PBE+D3 predicts that L21 AuCuZn<sub>2</sub> has a ΔH<sub>f</sub> of -0.25 eV/atom.

DFT-PBEsol gives Al1 O3 Ti1 (space group P3m1) (under 4.5 GPa) a volume of 10.2 Å^3/atom.

DFT-PBEsol predicts that InAl<sub>3</sub>O<sub>6</sub> (space group R3) has a hole effective mass (harmonic mean over directions) of 2.092 m_0.

DFT-PBEsol predicts that a 2D sheet of HfSSe has a CBM depth below vacuum of 5.03 eV.

MACE-MPA-0 (machine-learned potential) gives Ba<sub>2</sub>TaOsO<sub>6</sub> (space group P4/mmm) a volume of 13.9 Å^3/atom.

DFT-PBEsol gives SnReS<sub>2</sub>Se<sub>2</sub> (space group P-6m2) (remark: doubtful: it includes the strain energy of another functional's geometry) a ΔH<sub>f</sub> of -0.08 eV/atom.

DFT-PBE gives YbNi<sub>2</sub>SiGe (space group I4mm) (under +6.75% shear between [100] and [001]) a near-Fermi-level density of states (DOS, window half-width ≈ 0.2 eV) of 0.602 states/eV per atom, a strain energy per atom of 11.65 meV per atom and a shearing stress of 3.510 GPa.

DFT-PBE predicts that PtNiGe<sub>2</sub> (space group P2<sub>1</sub>/m) has a lattice constant a of 5.522 Å, a lattice parameter b of 3.642 Å, a unit-cell parameter c of 6.108 Å, a ρ of 10.79 g cm⁻³, an average nearest-neighbor distance ⟨d<sub>NN</sub>⟩ of 2.421 Å and a cell angle beta (conventional cell) of 90.06 deg.

DFT-PBE predicts that Mg2HfZrO6 (space group I4/m) has a ρ of 5.483 g cm⁻³, an average nearest-neighbor distance ⟨d<sub>NN</sub>⟩ of 2.110 Å, a lattice constant a of 5.600 Å, a unit-cell parameter c of 8.001 Å and an average Mg-site bond length (8 nearest neighbors) of 2.585 Å.

GFN1-xTB (tight binding) predicts that TiSi4C5 (space group I-4m2) has an elastic stiffness coefficient c<sub>13</sub> of 135.0 GPa, an elastic stiffness coefficient c<sub>33</sub> of 269.5 GPa, an elastic stiffness coefficient c<sub>44</sub> of 93.33 GPa, a Hill-averaged Poisson ratio of 0.289, a longitudinal wave velocity of the polycrystalline aggregate of 9.818 km/s and a polycrystalline shear wave velocity of 5.349 km/s.

Vashishta (force field) predicts that wurtzite indium phosphide (space group P6<sub>3</sub>mc) (+4.5% [0001] uniaxial strain) (remark: without LO-TO splitting) has an ω<sub>max</sub>(Γ) of 330 cm^-1. Experimentally, unstrained InP (zinc blende, F-43m) has a highest zone-centre phonon of 302 cm⁻¹ (confocal micro-Raman).

PET-MAD-S 1.6 (machine-learned potential) predicts that InGaP2 (space group P-4m2) (on the lattice of InGaAs2) has an isotropic shear modulus μ (Hill approximation) of 36.58 GPa, a Young's modulus (Voigt–Reuss–Hill average) of 85.82 GPa, an elastic stiffness coefficient c<sub>11</sub> of 96.57 GPa, an elastic stiffness coefficient c<sub>12</sub> of 7.18 GPa, an elastic stiffness coefficient c<sub>13</sub> of 26.33 GPa and an elastic stiffness coefficient c<sub>33</sub> of 80.93 GPa.

DFT-r2SCAN predicts that a 2D sheet of LaZrBr<sub>2</sub> (strained +2.4% along both in-plane axes) (remark: doubtful) has an E<sub>vac</sub> − E<sub>F</sub> of 4.35 eV.

DFT-r2SCAN predicts that Hg2TeS (space group P4/mmm) has a ρ of 9.326 g cm⁻³, an average nearest-neighbor distance ⟨d<sub>NN</sub>⟩ of 2.915 Å, a lattice constant a of 4.123 Å, a unit-cell parameter c of 5.874 Å and an average Hg-site bond length (6 nearest neighbors) of 2.923 Å.

DFT-PBEsol predicts that HgBa<sub>2</sub>Ca<sub>2</sub>Pd<sub>3</sub>O<sub>8</sub> (space group P4/mmm) (at the lattice parameters of HgBa<sub>2</sub>Ca<sub>2</sub>Cu<sub>3</sub>O<sub>8</sub>) has an average nearest-neighbor distance ⟨d<sub>NN</sub>⟩ of 2.115 Å and an average Pd-site bond length (4 nearest neighbors) of 1.941 Å.

MEAM (force field) predicts that MnFe<sub>2</sub>Ni<sub>9</sub> (space group P-3m1) (-0.75% [1-100] uniaxial strain) has a volume of 11.2 Å^3/atom.

DFT-PBEsol gives Fe2PtNi9 (space group P4/mmm) (+3% biaxial strain in the (100) plane) a magnetic moment per atom of 0.93 μB/atom.

DFT-PBE predicts that silver sulfide iodide (Ag<sub>3</sub>SI) (space group R32) has a calculated min. direct gap of 0.869 eV. When Ag3SI (α, Im-3m) is measured, the optical gap is 1.47 eV (298 K, quenched, photoacoustic spectroscopy).

LAK predicts that ReRu (space group Pm-3m) (remark: doubtful: it includes the strain energy of another functional's geometry) has a ΔH<sub>f</sub> of 0.47 eV/atom.

PET-OMat-S (machine-learned potential) gives ScInN<sub>2</sub> (space group P3m1) a K<sub>0</sub> of 177 GPa.

SevenNet-0 (machine-learned potential) gives PtRuGeSi (space group Pmc2<sub>1</sub>) a min. optical phonon freq. at Γ (imag. as negative) of 42.61 cm^-1.

DFT-r2SCAN gives Pt<sub>3</sub>PdGe<sub>2</sub>Si<sub>2</sub> (space group Pm) (+1.5% (010) biaxial strain) a longest Pt bond length in the first coordination shell of 3.145 Å and an out-of-plane strain normal to (010) of -1.675 %.

MACE-MPA-0+D3(BJ) (machine-learned potential) gives WMoSSe3 (space group P3m1) (+0.8% uniaxial strain along [11-20]) a volume of 19.8 Å^3/atom.

DFT (LDA) gives hexagonal diamond Sn (space group P63/mmc) a near-Fermi-level density of states (DOS, window half-width ≈ 0.2 eV) of 0.073 states/eV per atom.